{"compound": "ScAgSn2", "space_group": "P4/mmm", "method": "r2SCAN+rVV10", "remark": "doubtful", "mean Fermi velocity [10⁵ m/s]": 6.117}
{"compound": "chalcopyrite CuGaS2", "space_group": "I-42d", "system": "-3% uniaxial strain along [110]", "method": "PET-OMat-S (machine-learned potential)", "volume [Å³ per atom]": 19, "measured": "unstrained CuGaS2 (I-42d): volume 18.75 Å³/atom (diffraction)"}
{"compound": "LiMgRhH6", "space_group": "F-43m", "method": "r2SCAN", "lowest optical phonon at the zone centre (negative if imaginary) [cm⁻¹]": -153.5, "mean electronic relative permittivity": 4.497, "long-wavelength refractive index (mean over directions)": 2.121, "birefringence (extraordinary less ordinary index)": 0.000}
{"compound": "MgCu4Zn2Ga", "space_group": "P4/mmm", "method": "LDA", "calculated band gap [eV]": 0.0}